First-principles data

compound	space group	case	experimental value	theory	volume [Å³/atom]
Sn4SSe5Te2	P3m1	-	-	PBE+D3	27.8
rhombohedral Sb	R-3m	under 3 GPa	Sb (R-3m) at ambient pressure: volume = 30.14 Å³/atom (diffraction)	MACE-MPA-0 (machine-learned potential)	29.8
LuScLa2O6	P3m1	-	-	SevenNet-0 (machine-learned potential)	14.5
Al2SiO5	C2/c	-	Al2SiO5 (P-1): volume = 9.17 Å³/atom (diffraction)	PET-OMat-S+D3(BJ) (machine-learned potential)	8.5
Sn3ZrS4Se4	P-3m1	-	-	PET-OMAD-S+D3(BJ) (machine-learned potential)	22.3
La2CoGa7	P-4m2	-	-	DFT (PBE)	19.8
C40 TaSi2	-	-	volume = 14.47 Å³/atom (diffraction)	MACE-MPA-0 (machine-learned potential)	14.5
WMoS4	P-6m2	-	-	vdW-DF	19.8